[DFT-HSE06] CaH12O6Cl2 (P321), N substituting for O (3-fold site), 1 in 12: calculated largest energy gap near the Fermi level = 3.804 eV, calculated gap between the highest occupied and lowest unoccupied levels = 3.804 eV, total spin moment m_s of the cell = 1 μB
[HISS] RhTeCl, neutral chlorine antisite on the tellurium site (Cl_Te) in a sheet, 36-atom cell (remark: doubtful): calculated largest energy gap near the Fermi level = 1.304 eV
[r2SCAN+rVV10] NbCr2Se6 (No. 12), neutral chromium vacancy (V_Cr), 27-atom cell: density of states within about 0.4 eV of the Fermi energy = 0.342 states/eV per atom, spin polarisation of the electronic states near the Fermi level = 52.72 %, total spin moment m_s of the cell = 13.12 μB, highest spin magnetic moment among all atomic sites = 2.912 μB
[r2SCAN+SOC] Zr2MoSi2 (No. 127), carbon on the silicon site (C_Si), 1 in 12: density of states within about 0.4 eV of the Fermi energy = 0.358 states/eV per atom
[optPBE-vdW] Ga2Al6N7P (No. 156), zinc on the gallium site (Zn_Ga) (next to 1 N), 25% Zn: density of states within about 0.4 eV of the Fermi energy = 0.052 states/eV per atom
[DFT-HSE06] (010) Cd2HgO3 surface (No. 44), 21.7 Å film: calculated energy gap = 0.66 eV
[DFT-PBEsol] Sc3BC3, film, in (110) orientation,, about 12 Å thick (on the ordered crystal's own axes), with Zr for the outermost Sc: density of states within about 0.2 eV of the Fermi energy = 0.287 states/eV per atom
[r2SCAN+rVV10] In8P3As4Sb (No. 160), neutral indium vacancy (V_In) (site 8 of 8), 48-atom cell, from the pure elements (remark: doubtful: it includes the strain energy of another functional's geometry): formation energy = 4.47 eV
[DFT-r2SCAN] Ag3Cu7 (P4/mmm): lattice constant a = 2.864 angstrom, c-axis lattice parameter = 16.10 angstrom, mass density = 9.657 g/cm³, average nearest-neighbor distance = 2.546 angstrom, min. internuclear distance = 2.459 angstrom
[vdW-DF-C09] ferroelectric LiNbO3 (R3c), Pt substituting for Nb, 1 in 8: calculated largest energy gap near the Fermi level = 1.695 eV, calculated gap between the highest occupied and lowest unoccupied levels = 0.000 eV [measured: undoped LiNbO3 (trigonal, R3c): band gap 4.2 eV (single crystal)]
[DFT-r2SCAN] MgPb2SSe2 (Imm2), (100) surface, 4.1 Å film: specific surface energy = 0.28 J/m²
[EV93] Ca2SiGeO6 (No. 225): CBM effective mass = 0.30 m_0
[DFT-PBEsol] Ni2GaO4 (No. 141), germanium on the gallium site (Ge_Ga), 1 in 4: density of states within about 0.4 eV of the Fermi energy = 0.459 states/eV per atom, spin polarisation of the electronic states near the Fermi level = 70.94 %, total spin moment m_s of the cell = 13 μB, highest spin magnetic moment among all atomic sites = 1.296 μB
[r2SCAN+D3(BJ)-ATM] CsRb3Zn2Sn2 (No. 6), lithium on the zinc site (Li_Zn), 1 in 8 (remark: doubtful: it includes the strain energy of another functional's geometry): ΔE_sub = 0.24 eV
[rVV10] Hf3Ti2Se8Te2 (No. 8): compression modulus = 33 GPa
[DFT-r2SCAN] Co2FeSi (Fm-3m): density of states within about 0.4 eV of the Fermi energy = 0.299 states/eV per atom, spin polarisation of the electronic states near the Fermi level = -4.56 %, highest spin magnetic moment among all atomic sites = 3.132 μB [measured: ordered moment 2.6 μB (L2_1 full Heusler, for Fe, 300 K, XMCD at L2)]
[r2SCAN+SOC] Sr4MgIn3 (R-3m): density of states within about 0.4 eV of the Fermi energy = 0.574 states/eV per atom
[DFT-PBEsol] (001) PdAgF4 surface (No. 14), 8.4 Å film: specific surface energy = 0.33 J/m²
[DFT (LDA)] Sc4TiSb5, film, in (001) orientation,, about 14 Å thick ({100} on the underlying cubic axes), with Zr for the outermost Sc: E_vac − E_F = 4.16 eV
[r2SCAN+D3(BJ)+SOC] Pd3AgZn (C2/m), Li substituting for Ag, 1 in 6: density of states within about 0.4 eV of the Fermi energy = 0.390 states/eV per atom
[DFT-HSE06] MgLa2MnO6 (R-3), Li substituting for Mg, 1 in 4: calculated largest energy gap near the Fermi level = 3.561 eV, calculated gap between the highest occupied and lowest unoccupied levels = 0.000 eV, total spin moment m_s of the cell = 11 μB, highest spin magnetic moment among all atomic sites = 2.922 μB
[DFT-HSE06] Ga8P5As3 (No. 1), sulfur on the arsenic site (S_As) (site 3 of 3), 1 in 6 (remark: doubtful: it includes the strain energy of another functional's geometry): ΔE_sub = 0.92 eV
[DFT-PBEsol] lithium oxide (No. 225), tin on the lithium site (Sn_Li), 3.12% Sn: total spin moment m_s of the cell = 0.906 μB, highest spin magnetic moment among all atomic sites = 0.097 μB
[vdW-DF-cx] Ta3W2Mo (P4/mmm): density of states within about 0.2 eV of the Fermi energy = 0.727 states/eV per atom